Computed values

Nb4O15Sr5 (P-3c1) / BLYP (remark: of the electrons alone, at long wavelengths) / refractive index: 2.18 / birefringence: 0.153
ScF3 (Pm-3m) / HSEsol / lattice constant a: 4.003 Å; vs experiment: a = 4.013 Å (300 K, diffraction)
CrB-type NiPr / revPBE+D3 / volume: 21.4 Å³ per atom; vs experiment: volume = 22.06 Å³/atom (diffraction)
ZnCr2O4 (Fd-3m) / PBE+U / formation energy: -2.23 eV per atom; vs experiment: formation enthalpy = -1550 kJ/mol, or -2.29 eV/atom (298 K, thermochemical tables)
olivine LFP / optB86b-vdW / volume: 10.3 Å³ per atom; vs experiment: volume = 10.41 Å³/atom (293 K, diffraction)
zinc-blende gallium(III) arsenide / HSE06 hybrid DFT / theoretical least direct gap: 1.27 eV; vs experiment: band gap = 1.42 eV (298 K, direct)
A15 GeV3 / optB88-vdW / isotropic shear modulus: 39.9 GPa / isotropic Young's modulus: 112 GPa / isotropic Poisson's ratio: 0.400 / elastic constant C11: 236 GPa / elastic constant C12: 162 GPa / elastic constant C13: 162 GPa; vs experiment: C11 = 291.4 GPa (A15, single crystal, 298 K), C12 = 108.2 GPa (A15, single crystal, 298 K)
cubic GaMo4S8 / r2SCAN meta-GGA / magnetic moment: 0.08 μB per atom
cubic hafnium(IV) nitride / BEEF-vdW / bulk modulus: 206 GPa; vs experiment: bulk modulus = 227 GPa (powder, compression measurements)
Fe2GaMn (Fm-3m) / r2SCANh / volume: 13.4 Å³ per atom
NaCl-type potassium bromide / r2SCAN+D3 / isotropic shear modulus: 9.15 GPa / isotropic Young's modulus: 23.3 GPa / isotropic Poisson's ratio: 0.275 / elastic constant C11: 43.6 GPa / elastic constant C12: 4.2 GPa / elastic constant C13: 4.2 GPa; vs experiment: shear modulus = 7.2 GPa (rocksalt), Young's modulus = 27 GPa, Poisson's ratio = 0.276 (298 K, adiabatic, Hill average of single-crystal elastic constants, ultrasonic), C11 = 34.6 GPa (rock-salt, single crystal, 293 K), C12 = 5.8 GPa (adiabatic)
Cl5Hg7InS6 (P-1), geometry: r2SCAN-rVV10 / DD-r2SCANH with spin-orbit coupling / theoretical least direct gap: 3.05 eV
B4Mn3 (Immm) / DFT (PBE) / magnetic moment: 0.30 μB per atom
Na2WO4 (Fd-3m) / PBE+D3 / static dielectric constant: 5.9; vs experiment: static permittivity = 5.6 (powder, microwave dielectric measurement at 13.1 GHz)
B1 chromium mononitride / vdW-DF3-opt2 (remark: without LO-TO splitting) / highest zone-center phonon: 547 cm⁻¹; vs experiment: CrN (Fm-3m): highest zone-centre phonon = 403 cm⁻¹ (film, 300 K, far-infrared ellipsometry)
3C-silicon carbide / vdW-DF-cx / theoretical least direct gap: 4.50 eV; vs experiment: smallest direct gap = 6.0 eV (cubic, 300 K)